First-principles data

formula & space group & case & functional & calculated band gap [eV] & observed \\
\hline
GaAl2N3 & I-4m2 & - & DFT (LDA) & 3.23 & GaAl2N3 (alloy, P63mc): band gap 4.87 eV (film, optical transmittance and reflectance) \\
F1 Li1 & - & at 1.5 GPa & PBE+D3 & 9.23 & F1 Li1 (Fm-3m) at ambient pressure: band gap 13.6 eV (direct) \\